{"compound": "alpha-tungsten", "system": "(1 1 1) surface plane, 7.4 Å thick", "method": "r2SCAN", "WF [eV]": 4.31, "observed": "work function = 4.47 eV ((111) face)"}
{"compound": "NiRu", "space_group": "#123", "system": "(1 0 1) surface plane, 10.5 Å thick", "method": "AM05", "WF [eV]": 4.99}
{"compound": "MgAg2", "space_group": "Cmcm", "system": "(001) surface, 4.8 Å film", "method": "r2SCAN", "remark": "doubtful: the k-mesh, or the interpolation on it, may be too coarse", "WF [eV]": 4.01}
{"compound": "AuInSe2", "space_group": "#160", "system": "atomically thin sheet, 1L", "method": "LDA", "WF [eV]": 4.80}
{"compound": "MoSeTe", "space_group": "#31", "system": "atomically thin sheet, layer count 3", "method": "PBE+D3(BJ)", "remark": "doubtful", "WF [eV]": 4.31}
{"compound": "CuSe2", "space_group": "Pnnm", "system": "(100) surface, 10.1 Å film", "method": "revPBE", "WF [eV]": 4.76}
{"compound": "rutile VO2", "space_group": "P42/mnm", "system": "(100) surface, 4.5 Å film", "method": "PBE", "WF [eV]": 5.25, "observed": "VO2 (P21/c): work function = 4.81 eV"}
{"compound": "Nb2SC MAX phase", "space_group": "P63/mmc", "system": "(11-20) surface, 8.2 Å film", "method": "PBE", "WF [eV]": 4.07}
{"compound": "diiron boride", "space_group": "#140", "system": "(1 0 1) surface plane, 6.4 Å thick", "method": "PBEsol", "WF [eV]": 4.41, "observed": "Fe2B (I4/mcm): work function = 3.3 eV"}
{"compound": "AgAl", "space_group": "#166", "system": "(10-11) surface plane, 5.1 Å thick", "method": "r2SCAN", "WF [eV]": 4.30}
{"compound": "zirconium diarsenide", "space_group": "#62", "system": "(0 0 1) surface plane, 18.0 Å thick", "method": "PBE", "WF [eV]": 4.17}
{"compound": "TaTiS2Se2", "space_group": "#12", "system": "atomically thin sheet, layer count 2", "method": "PBE", "WF [eV]": 5.20}
{"compound": "ScCd3", "space_group": "#194", "system": "(0001) surface plane, 4.8 Å thick", "method": "PBEsol", "WF [eV]": 4.12}
{"compound": "ZrVC2", "space_group": "R-3m", "system": "(11-20) surface, 9.3 Å film", "method": "r2SCAN", "WF [eV]": 3.32}
{"compound": "CoFe", "space_group": "Cmme", "system": "(010) surface, 4.0 Å film", "method": "PBEsol", "WF [eV]": 4.95}
{"compound": "MnP-type PdSi", "space_group": "Pnma", "system": "(010) surface, 6.9 Å film", "method": "PBE", "WF [eV]": 4.60}
{"compound": "WRuO4", "system": "film, in (100) orientation,, ~10 Å thick ({110} of the parent tetragonal lattice)", "method": "r2SCAN+rVV10", "WF [eV]": 5.69}
{"compound": "copper disulfide", "space_group": "#205", "system": "(0 0 1) surface plane, 5.7 Å thick", "method": "LDA", "WF [eV]": 5.38}
{"compound": "ZrTi3N4", "space_group": "C2/m", "system": "(010) surface, 7.6 Å film", "method": "PBEsol", "WF [eV]": 2.95}
{"compound": "protactinium dicarbide", "space_group": "#139", "system": "(0 0 1) surface plane, 9.1 Å thick", "method": "LDA", "WF [eV]": 4.68}
{"compound": "ordered NiGe0.5Si0.5", "space_group": "#26", "system": "(0 1 0) surface plane, 11.3 Å thick", "method": "r2SCAN+rVV10", "WF [eV]": 4.44}
{"compound": "4H-silver", "system": "(10-10) surface plane, 5.1 Å thick", "method": "PBEsol", "WF [eV]": 4.67, "observed": "Ag (phase not stated): work function = 4.26 eV (polycrystal, not well substantiated, photoelectric)"}
{"compound": "Fe2Ni", "space_group": "#67", "system": "(1 1 0) surface plane, 5.8 Å thick", "method": "PBEsol", "remark": "doubtful: the cell's symmetry or starting geometry may have kept it from a lower structure", "WF [eV]": 4.42}
{"compound": "BVS4", "space_group": "#82", "system": "(1 0 0) surface plane, 12.6 Å thick", "method": "PBEsol", "WF [eV]": 5.27}